Computed values

formula  space group  system  measured  method  remark  result
Sr2Ti2O5  Pmmm  -  -  r2SCAN  -  density of states within about 0.2 eV of the Fermi energy 0.343 states/eV per atom
Co4Pd3Ni  Immm  -  -  SevenNet-l3i5 (machine-learned potential)  -  VRH shear modulus G 60.98 GPa; VRH Young's modulus 165.2 GPa; ν (Hill average) 0.354; longitudinal sound speed in the polycrystalline material 5.180 km/s; speed of sound (shear waves, polycrystal) 2.460 km/s; Θ_D (elastic) 353.7 K
rock-salt ZnTe  Fm-3m  -  ZnTe (F-43m): volume = 28.08 Å³/atom (diffraction)  BEEF-vdW  -  mean atomic volume 24.9 Å3/atom
ordered In0.6Al0.4Sb0.6As0.4  Cm  +2% biaxial strain in the (001) plane, other dimensions held  -  HSE06  -  average nearest-neighbour interatomic distance 2.621 Å; shortest In–neighbor distance in the first coordination shell 2.687 Å; maximum distance from In to its first-shell neighbors 2.866 Å
NiPtBi3  P21/m  -  -  HSE06  -  mean atomic volume 23.1 Å3/atom
ordered CuInTe1.5S0.5  C2  +2.4% uniaxial strain along [001]  -  HSEsol  -  theoretical energy gap 0.91 eV
InZrN2  Fd-3m  -  -  r2SCAN  -  mean atomic volume 12.5 Å3/atom
Pd3Zn2In  P4/mmm  -  -  HSE06  doubtful: it includes the strain energy of another functional's geometry  E_f -0.70 eV per atom
SrZrSO6  P312  -  -  TASK  -  CBM effective mass 0.82 m₀
MoFeCo4Al2  R-3m  -  -  PBEsol  -  magnetization M 0.96 μB per atom
Mn6ZnSn  Pm  at 4 GPa  -  PBEsol+DMFT  -  long-time d-shell moment in the paramagnet (maximum over sites) 1.957 μ_B; largest instantaneous d-shell moment m_inst 2.667 μ_B
Mn2AlIn  P4/mmm  -  -  LDA  -  E_f 0.14 eV per atom